Computed values

PBEsol gives Ni2CuAg5 in P2/m, #10 (remark: doubtful) a spin polarization P close to the Fermi level of -20.54 %.
PET-OMat-S (machine-learned potential) predicts that ordered Mg0.5Zn0.5SnAs2 in I-4, #82 (-1% biaxial strain in the (100) plane) has a frequency of the lowest Γ-point optical mode (negative values denote imaginary frequencies) of 55.98 1/cm.
r2SCAN gives AgCuHgPbSe4 in I-4, #82 (remark: without LO-TO splitting) a highest Γ-point phonon frequency of 190 1/cm.
HSE06+D3 gives LaHAt2 in P63/mmc, #194 a calculated VBM–CBM gap of 3.61 eV.
mBEEF predicts that VTe2 in P-3m1 (remark: doubtful: the cells may be in different spin or electronic states, so their differences needn't come from the stated change) has a density of electronic states g(E) within roughly 0.2 eV on either side of the Fermi level of 0.622 states/eV per atom, a mean magnitude of the group velocity on the Fermi surface of 2.978 10⁵ m/s, a spin polarization P close to the Fermi level of 65.17 % and a largest atomic spin magnetic moment of 1.804 μB.
r2SCAN gives Pt6CdAg3 in Pm, #6 an atomic volume of 16.0 A^3/atom.
PBEsol gives AuPt2Zn in I-4m2, #119 a c13 of 192.2 GPa, a c33 of 254.2 GPa, a c44 of 68.16 GPa, a Hill-averaged Poisson ratio of 0.405, a polycrystalline P-wave velocity of 3.872 km s⁻¹ and a transverse sound velocity v_t of the polycrystalline aggregate of 1.550 km s⁻¹.
PBEsol predicts that CaRu2Ga3 in P6/mmm, #191 has a resistivity ρ at 300 K of 46.0 uOhm cm.
PBEsol gives Au3VSSe3 in R3m, #160 a frequency of the lowest Γ-point optical mode (negative values denote imaginary frequencies) of 31.61 1/cm.
PET-OMat-S (machine-learned potential) gives SrZrNi2 in P4/mmm, #123 a G_VRH of 30.56 GPa, a Young's modulus (Voigt–Reuss–Hill average) of 79.77 GPa, a c11 of 122.6 GPa, a c12 of 56.06 GPa, a c13 of 32.17 GPa and a c33 of 128.9 GPa.
PBEsol gives ordered GaAs0.75Sb0.25 in P3m1, #156 a ΔH_f of -0.23 eV/atom.
MACE-MPA-0 (machine-learned potential) predicts that nadorite (PbSbO2Cl) has an atomic volume of 20.0 A^3/atom. Experimentally, PbSbO2Cl (Cmcm) has a volume of 18.69 Å³/atom (diffraction).
HSEsol gives Mg2ZnO3 in I4/mmm (+1.6% uniaxial strain along [001]) a calculated VBM–CBM gap of 4.05 eV.
PET-MAD-S 1.6+D3(BJ) (machine-learned potential) gives MgHg6Te7 in R3m, #160 (+1.6% uniaxial strain along [0001]) (remark: without LO-TO splitting) a highest Γ-point phonon frequency of 266 1/cm.
evGW0@r2SCAN predicts that Rb2SeSO5 in P1 has a calculated minimum direct band gap of 7.386 eV.
SevenNet-0 (machine-learned potential) gives NiIn2 in Fm-3m, #225 (remark: without LO-TO splitting) a highest Γ-point phonon frequency of 134 1/cm.